[PBE] monoclinic KSbSe2 (space group #13), ε_[001] = +4.5%, uniaxial (remark: doubtful): directional harmonic mean hole mass ⟨1/mh*⟩⁻¹ = 1.596 m_0
[PBEsol] paraelectric LiNbO3, ε_biax = -1% in the (11-20) plane: strain energy per atom = 2.440 meV/atom, average in-plane stress (σxx + σyy)/2 (tensile > 0) = -3.307 GPa
[LDA] monoclinic SnGeSi2O8 (space group #5), ε = +1.6% along [100], all other strain components zero: calculated energy gap = 3.33 eV
[MACE-MPA-0+D3(BJ) (machine-learned potential)] hexagonal CdS, ε_[11-20] = +2%, uniaxial: V/N = 25.4 Å3/atom [measured: unstrained CdS (P63mc): volume = 25.12 Å³/atom (diffraction)]